Calculated properties

Al₂W₃Zr₃C₄ (P-3m1, no. 164) by r2SCAN+rVV10 -> mean density of states in a window of roughly ±0.4 eV centred on E_F 0.352 states/eV per atom
rhombohedral bismuth(III) selenide, Na on the Bi site, 1 in 14 by SCAN+rVV10 (remark: doubtful: it includes the strain energy of another functional's geometry) -> substitutional energy -0.16 eV
Co₃B₂O₆ (Pnnm, no. 58) by DFT-HSE06 (remark: not the ground state) -> unit cell dimension a 4.526 Å, b 5.483 Å, c 8.422 Å [measured: a = 4.529, b = 5.462, c = 8.436 Å (diffraction, on the paper's own axes)]
TaB2 (I41/amd), (100) surface, 6.4 Å film by r2SCAN+rVV10 -> mean density of states in a window of roughly ±0.2 eV centred on E_F 0.169 states/eV per atom
ordered Sr₀.₅Ca₀.₅Pt₄B (P-31m, no. 162), neutral Pt-on-B antisite, 36-atom cell, from the pure elements by DFT-HSE06 (remark: doubtful: it includes the strain energy of another functional's geometry) -> E_f 3.77 eV
RhCoMg₂Si (Pmc2₁, no. 26) by OFR2 (remark: doubtful: it includes the strain energy of another functional's geometry) -> formation energy per atom -0.41 eV atom⁻¹
15R-SiC (R3m), Li substituting for Si (site 3 of 5), 1 in 35 by DFT-PBEsol -> theoretical widest gap in the density of states around E_F 1.339 eV, theoretical E_gap (HOMO-LUMO) 0.179 eV [measured: undoped SiC (15R, R3m): band gap = 3.0 eV (indirect)]
TaNb2WSe8 (Pmm2), neutral Se vacancy (next to 1 Nb and 2 Ta), 24-atom cell by r2SCAN+rVV10 -> mean density of states in a window of roughly ±0.4 eV centred on E_F 0.412 states/eV per atom
Ir₅Mo₄Mg (110) (P4/mmm, no. 123), 5.9 Å film by DFT-HSE06 -> theoretical band gap E_g 0.00 eV
Sn₂Ti₂NbS₁₀ (C2/m, no. 12), two-dimensional (2D) nanosheet, 1 layer by MACE-MPA-0 (machine-learned potential) (remark: doubtful: it includes the strain energy of another functional's geometry) -> formation energy per atom -0.80 eV atom⁻¹
Ba2ScN4 (I4/mmm) by DFT-r2SCAN -> mean density of states in a window of roughly ±0.4 eV centred on E_F 1.006 states/eV per atom
IrY₂Si₂ (C2/m, no. 12) by DFT-PBEsol -> formation energy per atom -1.03 eV atom⁻¹
TiSnS3Se (Cm) by GAM (remark: doubtful: it includes the strain energy of another functional's geometry) -> formation energy per atom -0.43 eV atom⁻¹
PdBaP (100) (I4₁md, no. 109), 6.6 Å film by r2SCAN+SOC -> electron work function 3.12 eV
In₃Rh₂Ir, film with its surfaces parallel to the (010) planes, about 13 Å thick ({110} on the underlying cubic axes), with Tl for the outermost In by LDA (VWN) -> mean density of states in a window of roughly ±0.2 eV centred on E_F 0.524 states/eV per atom
InPtMg (110) (F-43m, no. 216), 13.4 Å film by mBEEF -> electron work function 4.14 eV